Simulation summary

## ScCu6O8 [Fm-3m], neutral Sc vacancy, 60-atom cell
HSE results
electronic DOS in a window of about ±0.4 eV centered on the Fermi energy: 0.344 states/eV per atom

## Y2ZnAl3 [Fmmm], neutral Zn vacancy, 36-atom cell
SOGGA results
electronic DOS in a window of about ±0.4 eV centered on the Fermi energy: 0.544 states/eV per atom

## tetragonal Ag$_2$Cl$_4$Zn [I$\bar{4}$, no. 82]
GW (G0W0 from r²SCAN) results
theoretical max. energy gap near E$_F$: 4.204 eV
theoretical energy of the lowest unoccupied state relative to the highest occupied state: 4.204 eV

## tetragonal Ag$_4$AlCa$_2$Zn$_3$ [P$\bar{4}$m2, no. 115], neutral Ag vacancy (V$_{Ag}$) (site 2 of 3), relative to the pure elements, supercell of 30 atoms
PET-OMat-S (machine-learned potential) results
formation enthalpy: 0.69 eV

## ScCrO4 [I41/amd], (110) surface, 7.2 Å film
r²SCAN results
E$_{vac}$ − E$_F$: 5.47 eV

## tetragonal PdPt$_{14}$W [P4/mmm, no. 123], neutral Pt vacancy (V$_{Pt}$) (site 4 of 5), supercell of 32 atoms
r²SCAN+SOC results
electronic DOS in a window of about ±0.4 eV centered on the Fermi energy: 1.050 states/eV per atom

## orthorhombic PdRb$_2$SSe [Cmc2$_1$, no. 36]
GGA-PBEsol results
electron effective mass m*: 0.69 mₑ

## triclinic AgInS$_5$Zn$_3$ [P1, no. 1], Se on the S site (Se$_{S}$) (site 2 of 10), 1 in every 20 substituted
HSE results
substitution energy: 0.21 eV

## tetragonal Ni$_2$Pd$_5$ [I4/mmm, no. 139]
SevenNet-0 (machine-learned potential) results
remark: without LO-TO splitting
highest optical phonon frequency at Γ: 228 cm-1

## monoclinic Pt$_4$Si$_4$Ti$_3$ [C2/m, no. 12], As on the Si site (As$_{Si}$) (next to 6 Pt and 3 Ti), 1 in every 12 substituted
PET-OMAD-S (machine-learned potential) results
substitution energy: 1.62 eV

## monoclinic Hf$_3$Mn$_2$S$_8$ [C2/m, no. 12]
HSE results
remark: doubtful: two programs disagree under PBEsol
lattice parameter a: 12.14 angstrom

## rhombohedral CuPt$_3$ [R$\bar{3}$m, no. 166]
HSE results
theoretical energy gap: 0.00 eV

## trigonal BiO$_6$Ru$_2$ [P$\bar{3}$1m, no. 162], neutral O vacancy (V$_{O}$), relative to the pure elements, supercell of 27 atoms
DFT-LDA results
remark: doubtful: it includes the strain energy of another functional's geometry
formation enthalpy: 3.72 eV

## monoclinic CaK$_8$Se$_9$ [Cm, no. 8], distant dopant pair
HSE results
theoretical max. energy gap near E$_F$: 1.167 eV
theoretical energy of the lowest unoccupied state relative to the highest occupied state: 1.167 eV

## hexagonal AlC$_2$InV$_4$ [P$\bar{6}$m2, no. 187]
r²SCAN results
ΔE$_f$: -0.53 eV per atom

## LaNiCu2 [P-1], (110) surface, 12.1 Å film
HSEsol results
E$_{vac}$ − E$_F$: 3.02 eV

## SrScIn [P4/nmm], (100) surface, 7.4 Å film
GGA-PBEsol results
theoretical energy gap: 0.00 eV

## cubic RhZn$_7$ [Fm$\bar{3}$m, no. 225], neutral Rh antisite on the Zn site (Rh$_{Zn}$) (next to 12 Zn), Rh-rich limit, 32-atom supercell
r²SCAN results
formation enthalpy: -1.49 eV

## CaLa2Pt2 [P4/mbm], neutral Pt vacancy, 30-atom cell, from the pure elements
GGA-PBEsol results
formation enthalpy: 2.43 eV

## IrBiP [P21/c], (010) surface, 9.4 Å film
DFT-LDA results
remark: doubtful: it includes the strain energy of another functional's geometry
E$_{surf}$: 1.40 J/m^2

## Ti4P3 [I-43d], neutral P interstitial, 28-atom cell
GGA-PBEsol results
electronic DOS in a window of about ±0.4 eV centered on the Fermi energy: 0.657 states/eV per atom

## monoclinic Au$_2$Ba$_8$P (100) surface [C2/m, no. 12], film thickness 6.6 Å
PET-OMAD-S (machine-learned potential) results
E$_{surf}$: 0.17 J/m^2

## tetragonal CaNi$_5$Sc$_4$ (110) surface [P4/mmm, no. 123], film thickness 4.5 Å
HSE results
theoretical energy gap: 0.00 eV

## rhombohedral ClFr$_2$H [R$\bar{3}$m, no. 166], Ba on the Fr site (Ba$_{Fr}$), 1 in every 14 substituted
MVS results
remark: doubtful: the moment doesn't fit the electron count, so bands are partly filled on this k-mesh
net magnetic moment of the simulation cell (spin only): 0.740 μ_B
largest atomic spin magnetic moment: 0.020 μ_B

## monoclinic Au$_2$Cu$_5$Pd$_4$ [C2/m, no. 12]
optB88-vdW results
electronic DOS in a window of about ±0.4 eV centered on the Fermi energy: 0.396 states/eV per atom

## orthorhombic As$_2$Ga$_5$P$_3$ [Imm2, no. 44], neutral Ga vacancy (V$_{Ga}$) (next to 3 As and 1 P), supercell of 50 atoms
DD-r²SCANH results
theoretical max. energy gap near E$_F$: 1.476 eV
largest atomic spin magnetic moment: 0.183 μ_B
expt.: undoped GaAs0.4P0.6 (alloy, F-43m): band gap 2.1 eV (300 K)

## trigonal GeSiSn$_2$ (10$\bar{1}$0) surface [P$\bar{3}$m1, no. 164], d$_{slab}$ = 11.0 Å, hydrogen termination
r²SCAN results
E$_{vac}$ − E$_F$: 4.22 eV

## Ag3Br2Cl2 [P-1], (100) surface, 7.8 Å film
mBEEF results
ionization potential (IP): 6.77 eV

## orthorhombic C$_2$NTi$_3$ (010) surface [Immm, no. 71], film thickness 6.4 Å
r²SCAN results
E$_{surf}$: 1.68 J/m^2

## orthorhombic Co$_2$FeSb$_2$Sc (010) surface [Pmn2$_1$, no. 31], film thickness 8.2 Å
HSE results
remark: doubtful
E$_{vac}$ − E$_F$: 3.82 eV

## IrSnSe [P21/c]
HSE results
theoretical max. energy gap near E$_F$: 0.928 eV
theoretical energy of the lowest unoccupied state relative to the highest occupied state: 0.928 eV

## orthorhombic AlAu$_4$GaLa$_2$Zn$_2$ [C222, no. 21]
SOGGA results
cell volume per atom: 20.2 Å^3/atom